Formula  Symmetry  Case  experiment  Method  Result
LiGaO2  Cmmm  -  LiGaO2 (orthorhombic, Pna21): density = 4.17 g/cm³ (single crystal)  DFT-PBE  unit cell dimension a 7.689 angstrom; b-axis lattice constant 7.752 angstrom; c 3.109 angstrom; crystallographic density D_x 3.894 g/cm3; average nearest-neighbor distance ⟨d_NN⟩ 1.895 angstrom
Ti2VMoN2  Imm2, #44  -  -  DFT (r2SCAN)  unit cell dimension a 4.031 angstrom; b-axis lattice constant 4.253 angstrom; c 8.345 angstrom; crystallographic density D_x 6.282 g/cm3; average nearest-neighbor distance ⟨d_NN⟩ 2.009 angstrom; shortest Ti–X distance (X in the first shell) 2.016 angstrom
arsenic trioxide  -  freestanding sheet  -  DFT-PBEsol  unit cell dimension a 4.503 angstrom; b-axis lattice constant 6.771 angstrom; average nearest-neighbor distance ⟨d_NN⟩ 1.802 angstrom; geometric thickness (center to center of the outermost atoms) 3.935 angstrom
In5P4As  I-4  -  -  DFT-PBE  unit cell dimension a 9.471 angstrom; c 5.991 angstrom; crystallographic density D_x 4.777 g/cm3; average nearest-neighbor distance ⟨d_NN⟩ 2.584 angstrom; shortest In–X distance (X in the first shell) 2.576 angstrom; first-shell In bond distance (max.) 2.655 angstrom
hafnium oxide  P42/nmc, #137  -1% uniaxial strain along [001]  unstrained HfO2 (phase not stated): density = 10.2 g/cm³  DFT-PBE  unit cell dimension a 3.592 angstrom; c 5.176 angstrom; crystallographic density D_x 10.46 g/cm3; average nearest-neighbor distance ⟨d_NN⟩ 2.067 angstrom; shortest O–X distance (X in the first shell) 2.067 angstrom; first-shell O bond distance (max.) 2.067 angstrom
V5BGe3  P63/mcm, #193  -  -  DFT-PBE  unit cell dimension a 7.351 angstrom; c 4.942 angstrom
NbAlN  P4/nmm  -  -  DFT-PBE  unit cell dimension a 2.967 angstrom; c 9.007 angstrom; crystallographic density D_x 5.606 g/cm3; average nearest-neighbor distance ⟨d_NN⟩ 2.291 angstrom
BaTiO3  Amm2  -  a = 3.99, b = 5.669, c = 5.682 Å (diffraction, on the paper's own axes); BaTiO3 (tetragonal, P4mm): density = 6.02 g/cm³ (calculated from crystal structure)  DFT (LDA)  unit cell dimension a 3.935 angstrom; b-axis lattice constant 5.605 angstrom; c 5.616 angstrom; crystallographic density D_x 6.253 g/cm3; average nearest-neighbor distance ⟨d_NN⟩ 2.070 angstrom; shortest O–X distance (X in the first shell) 1.878 angstrom